Ba1 Co1 Ga1 N2 [P1, #1] by r2SCAN meta-GGA -> formation energy -0.51 eV/atom
As4 Co1 Fe3 [Pm, #6] by r2SCAN meta-GGA -> gain of a spin spiral over the lowest collinear order 0.0 meV per magnetic atom, twist of the spin spiral 0 ° per nm, angle from collinear of the spiral's nearest spins that turn 0.00 °
Be1 Si3 Th2 [Fmmm, #69] by r2SCAN meta-GGA -> magnetic moment 0.00 μB/atom
Fe1 Ir1 Ti2 [P4/mmm, #123] by the RPA on formation and cohesion (on r2SCAN's orbitals) (remark: from hcp Ti) -> formation energy by the RPA -0.61 eV per atom
F2 Nb1 Te1 [P6/mmm, #191] by r2SCAN+rVV10 -> density 4.10 g/cm³, energy above competing phases 90 meV/atom, cohesive energy 4.92 eV/atom
Ag1 O6 Os1 Sr3 [R-3c, #167] by r2SCAN meta-GGA -> shear modulus 52 GPa, Young's modulus 135 GPa
Ca1 Na7 Te16 Ti8(10-11) surface [P-3m1, #164] by r2SCAN meta-GGA -> surface energy 0.35 J/m2
Cu2TaO4 [P4122] by r2SCAN meta-GGA -> formation energy -1.74 eV/atom
Cu5FeSc4Ga2O13 [P-6m2] by r2SCAN+U -> magnetisation with spins free to turn 0.00 T, net moment per magnetic atom with spins free to turn 0.00 μB
C4 La2 Ni1 Pt2 Sc1 [Cmcm, #63] by r2SCAN meta-GGA -> density 8.63 g/cm³, energy above competing phases 240 meV/atom, cohesive energy 6.26 eV/atom, states at Fermi level 0.28 per eV per atom
Ba1 Hf1 Sn1 Te5 [C2/m, #12] by r2SCAN meta-GGA -> theoretical least direct gap 0.37 eV
N4 Nb2 Ni1 [C2/m, #12] by r2SCAN meta-GGA -> density 5.94 g/cm³, energy above competing phases 99 meV/atom, cohesive energy 5.96 eV/atom, states at Fermi level 0.16 per eV per atom
Ba2 Se5 V2 [C2/m, #12] by r2SCAN meta-GGA -> magnetic moment 0.00 μB/atom
Au1 Ga1 Hf1 O3 [Pbca, #61] by r2SCAN meta-GGA -> volume 13.3 Å³/atom
CsFeO2 [Ima2], (110) surface by r2SCAN+U -> ionization potential 3.11 eV
Ag1 P3 Ru2 [Pnma, #62] by r2SCAN+rVV10 -> magnetic moment 0.00 μB/atom
pilsenite (Bi4Te3) by r2SCAN+rVV10 -> density 8.35 g/cm³, energy above competing phases -8 meV/atom, cohesive energy 2.73 eV/atom, states at Fermi level 0.02 per eV per atom [experimental value: density 8.45 g/cm³ (pilsenite)]
vanadyl molybdate (VMoO5) [Cc, #9] by r2SCAN+U -> volume 14.2 Å³/atom [experimental value: VMoO5 (P4/n): volume 13.30 Å³/atom (diffraction)]
Al2 Cu1 O6 Sb1 [C2/m, #12] by r2SCAN+rVV10 -> magnetic moment 0.00 μB/atom
Fe3 K1 O6 Tl2 [P21, #4] by r2SCAN+rVV10 -> shear modulus 16 GPa, Young's modulus 43 GPa
Mn13 Si2 [Cmmm, #65] by r2SCAN meta-GGA -> volume 13.2 Å³/atom
Hf2 Mn3 V1 [P63/mmc, #194] by r2SCAN+rVV10 -> formation energy -0.20 eV/atom
Sr3TiO5 [P4/mmm], no spin by r2SCAN meta-GGA -> theoretical least direct gap 2.46 eV
C1 Ta3 [P21/m, #11] by r2SCAN meta-GGA -> theoretical band gap 0.00 eV
YMgAuO3 [P3m1] by r2SCAN meta-GGA -> formation energy -2.56 eV/atom
Ti4SiN3 [P63/mmc], (10-10) surface by r2SCAN meta-GGA -> surface energy 1.65 J/m2
Cl5 K2 Pr1(110) surface [Pnma, #62] by r2SCAN+rVV10 -> surface energy 0.35 J/m2
BiCu2O2(PO4) [Pnma] by r2SCAN+rVV10 -> shear modulus 49 GPa, Young's modulus 130 GPa
O4 Ru3 [P2/m, #10] by r2SCAN meta-GGA -> largest atomic moment 0.72 μB, magnetisation 0.01 T, size of the spin polarisation at Fermi level 3 %
NiAsO3 [R-3] by r2SCAN+U -> volume 10.4 Å³/atom
CuMgAlTe3 [P21/c] by r2SCAN+rVV10 -> formation energy -0.51 eV/atom
lithium iron arsenide (LiFeAs) [P4/nmm, #129] by DFT (PBEsol) -> formation energy -0.47 eV/atom